[DFT (r2SCAN)] InP in No. 187: enthalpy of formation = 0.11 eV per atom; vs experiment: InP (F-43m): formation enthalpy -88.7 kJ/mol (298 K)
[HSE06@PBE] monoclinic ZrO2 in P21/c: theoretical minimum direct band gap = 5.637 eV; vs experiment: smallest direct gap 5.3 eV (monoclinic, electron energy loss spectroscopy)
[DFT (r2SCAN)] Ba₂AuInCl₈ in No. 99: electronic DOS in a window of about ±0.4 eV centered on the Fermi energy = 0.100 states/eV per atom
[DFT (PBEsol)] Hf₂Ti₂CrN₅ in No. 44: atomic volume = 10.1 Å^3/atom
[DFT (LDA)] Sn₄Ge₇Si in No. 156: electronic DOS in a window of about ±0.4 eV centered on the Fermi energy = 0.144 states/eV per atom
[DFT (LDA)] InGa2NAs2 in P3m1: electronic DOS in a window of about ±0.2 eV centered on the Fermi energy = 0.116 states/eV per atom
[DFT (r2SCAN)] ordered Cd₀.₅Hg₀.₅S in No. 8: CBM effective mass = 0.08 m_0
[DFT (PBEsol)] Cu2SnO4 in Fd-3m (remark: doubtful: it includes the strain energy of another functional's geometry): enthalpy of formation = -0.90 eV per atom
[DFT (PBE)] TaWCSi in No. 160, +2% biaxial strain in the (0001) plane: electronic DOS in a window of about ±0.2 eV centered on the Fermi energy = 0.719 states/eV per atom, mean carrier speed at the Fermi energy = 4.052 10⁵ m/s, strain energy per atom = 7.081 meV per atom, half-trace of the in-plane stress tensor (compression negative) = 4.003 GPa
[SevenNet-l3i5 (machine-learned potential)] ordered InGa₀.₅Al₀.₅S₃ in No. 146: enthalpy of formation = -0.61 eV per atom
[DFT (PBE)] ZrNbO4 in P-4m2: electronic DOS in a window of about ±0.2 eV centered on the Fermi energy = 0.635 states/eV per atom
[MS2] InAuO in P4/mmm: electronic DOS in a window of about ±0.2 eV centered on the Fermi energy = 0.345 states/eV per atom
[DFT (PBEsol)] In₂NBr in No. 160, at 4 GPa: atomic volume = 21.1 Å^3/atom
[DFT (r2SCAN)] Cs₃CoF₅ in No. 127: total magnetic moment per atom = 0.33 Bohr magnetons per atom
[DFT (LDA)] cubic Rb₂S: theoretical band-gap energy = 1.91 eV
[SevenNet-l3i5 (machine-learned potential)] Sn4SSe7 in C2: K0 = 12 GPa
[mBJ] La₂ScFeO₆ in No. 148, at 20 GPa: total magnetic moment per atom = 0.10 Bohr magnetons per atom
[SCAN] β-Mn₂V₂O₇ in No. 12: theoretical band-gap energy = 0.33 eV; vs experiment: band gap 1.75 eV (beta, monoclinic thortveitite-like, powder, UV-vis diffuse reflectance)
[DFT (PBE)] CrNbO4 in Cmcm (remark: not the ground state): CBM effective mass = 0.83 m_0
[PET-OMat-S (machine-learned potential)] Co₂Pd₂Mn in No. 160, +1.2% biaxial strain in the (0001) plane: strain energy per atom = 2.917 meV per atom, half-trace of the in-plane stress tensor (compression negative) = 2.945 GPa
[DFT (PBEsol)] Sr₂TiCoO₆ in No. 123, +3% uniaxial strain along [001] (remark: doubtful: the k-mesh, or the interpolation on it, may be too coarse): total magnetic moment per atom = 0.17 Bohr magnetons per atom
[PBE+D3] InTe in No. 160: atomic volume = 35.9 Å^3/atom; vs experiment: InTe (Fm-3m): volume 29.22 Å³/atom (diffraction)
[DFT (PBEsol)] Al₂InGa₃As₆ in No. 157, +0.8% biaxial strain in the (0001) plane: out-of-plane strain normal to (0001) = -0.350 %
[DFT (r2SCAN)] ordered Ga₀.₅Al₀.₅Sb in No. 8, +1.12% shear strain between [100] and [010]: electronic DOS in a window of about ±0.2 eV centered on the Fermi energy = 0.363 states/eV per atom, mean carrier speed at the Fermi energy = 9.725 10⁵ m/s, strain energy per atom = 0.524 meV per atom, shearing stress = 0.610 GPa
[GFN1-xTB (tight binding)] AlB₇As₈ in No. 44: lowest ω_opt(Γ) (< 0 if imaginary) = -368.4 cm⁻¹
[PBE+U] beta-FeB₄O₇: largest on-site spin moment = 3.760 Bohr magnetons
[DFT (r2SCAN)] Rh in Fm-3m: atomic volume = 13.9 Å^3/atom; vs experiment: volume 13.75 Å³/atom (diffraction)
[HSE06@PBE] CdMgC2S6 in R-3, +1% biaxial strain in the (0001) plane: theoretical band-gap energy = 1.86 eV
[DFT (PBE)] cubic BaSnO3 in Pm-3m: lattice parameter a = 4.181 Å, density = 6.907 g/cm^3, average nearest-neighbour interatomic distance = 2.264 Å; vs experiment: a = 4.117 Å (powder, X-ray diffraction), density 7.238 g/cm³
[DFT (PBE)] TmPrFe₄Co₁₃ in No. 160: enthalpy of formation = -0.08 eV per atom
[DFT (PBE)] NbGe₂ in No. 63: density = 7.775 g/cm^3, average nearest-neighbour interatomic distance = 2.660 Å, lattice parameter a = 3.720 Å, b = 14.70 Å, c-axis lattice parameter = 3.721 Å, shortest interatomic distance involving Nb = 2.719 Å; vs experiment: NbGe2 (CrSi2 type, P6222): density 8.2 g/cm³ (x-ray density)
[DFT (PBEsol)] SbAlPAs in No. 9: enthalpy of formation = -0.08 eV per atom